Task: estimate the PBEsol result for palladium disulfide (PdS2) (space group Pbca, orthorhombic).
Answer: computed band gap 0.00 eV
In the lab, it shows a band gap of 0.7 eV.

Task: estimate the PBE result for Ag3Bi3AuSb (space group Pmm2, orthorhombic) (constrained to the Ag3In3AuSb lattice).
Answer: density of states within about 0.2 eV of the Fermi level 0.323 states/eV per atom

Q: What does PBEsol give for LaYHf2O7 (space group Imma, orthorhombic) (under biaxial strain of +1% in the (100) plane, other dimensions fixed)?
A: The mean distance to the nearest neighbour is 2.128 Å, the shortest distance from O to its first shell of neighbours is 2.062 Å and the longest distance from O to its first shell of neighbours is 2.368 Å.

Q: What does HSE06@PBE give for CdMg2ZnO4 (space group Amm2, orthorhombic) (remark: doubtful: the k-points may have missed a band edge, or a crossing of bands)?
A: The computed band gap is 3.03 eV.